## TaIrAl2 [I-4m2], +2.4% uniaxial strain along [110]
GGA-PBEsol results
density of states at the Fermi level: 0.576 states/eV per atom
avg. Fermi velocity vF: 3.395 10⁵ m/s
total energy per atom referenced to zero strain: 6.180 meV per atom
uniaxial normal stress (compression negative): 5.454 GPa

## TiNbO4 [Cmmm]
rSCAN results
density of states at the Fermi level: 0.601 states/eV per atom

## rhombohedral InGaAsSb [R3m, no. 160], +2% biaxial strain in the (10-10) plane
optB88-vdW results
density of states at the Fermi level: 0.122 states/eV per atom
total energy per atom referenced to zero strain: 5.763 meV per atom
mean in-plane normal stress in the tension-positive convention: 1.496 GPa

## BePr3PSe4 [P-43m]
GGA-PBEsol results
density of states at the Fermi level: 3.029 states/eV per atom
spin polarization near EF: 100 %
maximum spin magnetic moment on a single atom: 1.945 μ_B

## Rh [Fm-3m]
GGA-PBE results
density of states at the Fermi level: 1.323 states/eV per atom
avg. Fermi velocity vF: 6.004 10⁵ m/s
G_VRH: 153.5 GPa
VRH Young's modulus: 384.1 GPa
elastic stiffness constant C11: 411.4 GPa
elastic stiffness constant C12: 180.4 GPa
lab value: shear modulus 150 GPa (298 K), Young's modulus 372 GPa (298 K), C11 412.6 GPa (single crystal, 300 K), C12 194 GPa (single crystal)

## tetragonal La2TiAlSe6 [P4/mmm, no. 123]
GGA-PBEsol results
density of states at the Fermi level: 0.506 states/eV per atom

## hexagonal BaAu5 [P6/mmm, no. 191]
r²SCAN results
density of states at the Fermi level: 0.516 states/eV per atom

## CrBN2 [P-6m2]
WC results
density of states at the Fermi level: 0.580 states/eV per atom
avg. Fermi velocity vF: 2.004 10⁵ m/s
spin polarization near EF: -76.89 %
maximum spin magnetic moment on a single atom: 0.819 μ_B

## Si4Ge3C [P-43m], -3% biaxial strain in the (001) plane
r2SCAN+rVV10 results
density of states at the Fermi level: 0.036 states/eV per atom
total energy per atom referenced to zero strain: 21.60 meV per atom
mean in-plane normal stress in the tension-positive convention: -6.670 GPa

## tetragonal PdSi (palladium monosilicide) [I4/mcm, no. 140]
GGA-PBE results
density of states at the Fermi level: 0.244 states/eV per atom

## trigonal MnWSb2 [P-3m1, no. 164], at 6 GPa
GGA-PBE results
remark: doubtful: the k-mesh, or the interpolation on it, may be too coarse
density of states at the Fermi level: 0.576 states/eV per atom
avg. Fermi velocity vF: 3.280 10⁵ m/s
spin polarization near EF: -19.95 %

## bcc molybdenum
r²SCAN results
density of states at the Fermi level: 0.541 states/eV per atom
avg. Fermi velocity vF: 8.430 10⁵ m/s

## rhombohedral TiCu [R-3m, no. 166]
DFT-LDA results
density of states at the Fermi level: 1.129 states/eV per atom
avg. Fermi velocity vF: 3.672 10⁵ m/s

## rock-salt aluminum phosphide [Fm-3m, no. 225]
GGA-PBEsol results
density of states at the Fermi level: 0.341 states/eV per atom
avg. Fermi velocity vF: 6.517 10⁵ m/s
G_VRH: 47.89 GPa
VRH Young's modulus: 125.3 GPa
energy relative to wurtzite: 204.3 meV per atom
Poisson's ratio from the Hill-averaged bulk and shear moduli: 0.308

## trigonal NbMoSe3S [P3m1, no. 156], +3% biaxial strain in the (0001) plane
PBE+D3(BJ) results
density of states at the Fermi level: 0.529 states/eV per atom
total energy per atom referenced to zero strain: 23.27 meV per atom
mean in-plane normal stress in the tension-positive convention: 5.942 GPa

## Cu3Au-type Pt3In, +0.8% biaxial strain in the (111) plane
revPBE results
density of states at the Fermi level: 0.801 states/eV per atom
avg. Fermi velocity vF: 3.886 10⁵ m/s